Computed values

Cd2HfZrO6 [Fm-3m] by PBEsol → volume 13.6 Å³/atom
ordered Hf0.5Ti0.5Si2 [No. 38], (001) in-plane biaxial strain of -1.5% by PBE → density of states within about 0.2 eV of the Fermi level 0.230 states/eV per atom, energy relative to the unstrained cell 6.839 meV/atom, mean in-plane stress, positive in tension -4.788 GPa
TiO2 [No. 227] by rev-vdW-DF2 → mean electron effective mass 0.95 m_e; vs experimental value: TiO2 (anatase, I41/amd): electron mass 1 m_e (smallest effective mass, slightly oxygen-deficient)
Co6TiCdC2 [No. 123] by PBEsol → elastic constant C44 87.77 GPa
PbSnIn2Sr2 [No. 156] by r2SCAN (remark: doubtful: it includes the strain energy of another functional's geometry) → formation energy -0.56 eV/atom
Ti3Bi [P63/mmc], -1% biaxial strain in the (0001) plane by AM05 → density of states within about 0.2 eV of the Fermi level 1.582 states/eV per atom
SnZnSe2 [P-6m2] by PW91 → hole mass (harmonic mean over directions) 1.099 m_e
stannite-type SnHgCu2Se4, +4.5% uniaxial deformation along [001] by LDA → volume 23.7 Å³/atom; vs experimental value: unstrained SnHgCu2Se4 (I-42m): volume 24.25 Å³/atom (diffraction)
PbGe9 [R3m] by MACE-MPA-0 (machine-learned potential) → formation energy 0.08 eV/atom
PtZrS2Se2, nanosheet by HSE06@PBE → calculated band gap 1.22 eV
ZrSSe [No. 12], +1.5% uniaxial deformation along [010] by PET-OMat-S+D3(BJ) (machine-learned potential) → lowest optical phonon at the zone centre (negative if imaginary) 66.99 cm⁻¹
Zn2As3I [No. 15], +1.5% uniaxial deformation along [010] by PBE → volume 24.5 Å³/atom